DFT results

At the DFT-HSE06 level, BaSrCl4 in P4/mmm (+1.6% biaxial strain in the (110) plane) shows a unit cell dimension a of 5.086 Å, a c-axis lattice parameter of 7.322 Å, a ρ_calc of 3.217 g cm⁻³, a mean distance to the closest neighbouring atom of 3.105 Å, a shortest Ba–neighbor distance in the first coordination shell of 3.176 Å and a maximum first-shell bond length around barium of 3.176 Å.
At the DFT-r2SCAN level, ordered Ge0.5Si0.5O2 in P-42_1m (+1.6% equibiaxial strain in (001)) shows a unit cell dimension a of 4.364 Å, a c-axis lattice parameter of 5.514 Å, a ρ_calc of 5.209 g cm⁻³, a mean distance to the closest neighbouring atom of 1.787 Å, a shortest O–neighbor distance in the first coordination shell of 1.771 Å and a maximum first-shell bond length around oxygen of 1.924 Å.
According to DFT-HSE06, Ta4Ir5P5 in I-4 (under an applied pressure of 4 GPa) has a unit cell dimension a of 9.110 Å, a c-axis lattice parameter of 5.841 Å, a ρ_calc of 12.60 g cm⁻³ and a mean distance to the closest neighbouring atom of 2.471 Å.
Experiment gives TiGe2 (Fddd) a = 8.618, b = 5.037, c = 8.796 Å (powder XRD, on the paper's own axes) and a density of 6.69 g/cm³ (TiSi2 type, X-ray). At the DFT-r2SCAN level, C54 TiGe2 shows a unit cell dimension a of 5.044 Å, a length of lattice vector b of 8.623 Å, a c-axis lattice parameter of 8.736 Å, a ρ_calc of 6.752 g cm⁻³, a mean distance to the closest neighbouring atom of 2.618 Å and a shortest Ge–neighbor distance in the first coordination shell of 2.618 Å.